GaO(OH) [R3m, no. 160] by r2SCAN+rVV10 -> E_f -1.7 eV per atom; vs experiment: GaO(OH) (Pnma): formation enthalpy -705.1 kJ/mol (powder, from solubility measurements and heat-capacity entropy)
VReO6 [P1] by DFT-r2SCAN -> total (electronic + ionic) dielectric constant 74
Rh4As [Cmmm], compare: mixture by RPBE -> volume V from the Hammer–Hansen–Nørskov functional (RPBE) 15.52 Å³ per atom, RPBE formation energy -0.080 eV per atom, maximum local magnetic moment (RPBE) 0.00 Bohr magnetons
KCrSe3 [Cmcm] by r2SCAN+rVV10 -> maximum on-site magnetic moment 2.79 Bohr magnetons, spontaneous magnetization 0.00 T, lowest energy among non-FM spin configurations, referenced to FM -1.1 meV per magnetic atom
Tl3In5Se8 [P422] by r2SCAN+rVV10 -> effective hole mass mh* along the direction of largest mass 1.86 mₑ, VB1–VB2 splitting at the VBM 1.20 eV, minimum interband spacing to the next-higher band over near-edge electron states 1.03 eV, smallest separation ΔE_min to the next band for near-edge hole states 1.07 eV, larger of the average electron and hole effective masses 0.47 mₑ
K₂Mg₃SiAs₄ [C222, no. 21] by r2SCAN+rVV10 -> D_calc 3.12 g/cc, energy relative to competing phases 9 meV atom⁻¹, atomization energy per atom 3.11 eV per atom
LiTiPd₂ [I4/mmm, no. 139] by DFT-r2SCAN -> energy relative to competing phases 15 meV atom⁻¹, N(EF) 0.55 per eV per atom
Na₄BaO₃ [R3̄m, no. 166] by r2SCAN+rVV10 -> E_f -1.7 eV per atom